optB88-vdW run on CuAlTe₂, sheet, in-plane uniaxial ε = +1.5%, ⊥ shortest lattice translation finished: EA = 3.76 eV
PBE run on trigonal CoCuIn (space group P3m1), ε_biax = +0.5% in the (0001) plane finished: computed energy band gap = 0.00 eV
HSE06@PBE run on WMo3O12 (space group Pm), -1.5% uniaxial strain along [100] finished: computed lowest direct bandgap = 3.591 eV
PBEsol run on Cu3In2AlO6 (space group C2/m) finished: Debye temperature from elastic wave velocities = 401.8 K
MACE-MPA-0 (machine-learned potential) run on MgMnGe2N4 (space group Cm) (remark: not the ground state) finished: V/N = 13.5 Å3/atom
r2SCAN run on Fe2Co3Ni3 (space group Fmmm) finished: magnetic moment = 1.66 μB/atom
r2SCAN run on orthorhombic ZnSiO₃ (space group Pmn2₁) finished: conduction-band effective mass = 0.43 m_0
SCAN run on monoclinic SnSi₃CGe₃ (space group Cm), uniaxial [100] strain of +1% finished: computed lowest direct bandgap = 0.327 eV
HSE06@PBE run on ZnAl₂O₄ spinel, ε_biax = +2.4% in the (001) plane finished: computed lowest direct bandgap = 5.799 eV
r2SCAN run on hexagonal Co₂PtNiP₂ (space group P6̄2m) (remark: doubtful: it includes the strain energy of another functional's geometry) finished: ΔHf = -0.27 eV per atom
rev-vdW-DF2 run on PtMoTe4 (space group P-3m1) (remark: doubtful) finished: mean density of states in a window of roughly ±0.2 eV centred on EF = 0.534 states/eV per atom
PBEsol run on NiClI, sheet finished: lowest ω_opt(Γ) (< 0 if imaginary) = 110.4 cm⁻¹
PBEsol run on tetragonal RuNiCuAl (space group P4mm), uniaxial [001] strain of -1% finished: V/N = 12.0 Å3/atom
MACE-MPA-0+D3(BJ) (machine-learned potential) run on monoclinic CdBiO₂Cl (space group P2₁/m), uniaxial [001] strain of -0.5% finished: V/N = 19.0 Å3/atom; vs experiment: unstrained CdBiO2Cl (P21/m): volume = 18.65 Å³/atom (293 K, diffraction)
r2SCAN run on tetragonal TiH₂, ε_biax = +1.6% in the (001) plane (remark: without LO-TO splitting) finished: maximum zone-center phonon frequency (no LO-TO splitting) = 1405 cm⁻¹
PBE run on orthorhombic In₃PAs₂ (space group Imm2) (remark: without LO-TO splitting) finished: maximum zone-center phonon frequency (no LO-TO splitting) = 293 cm⁻¹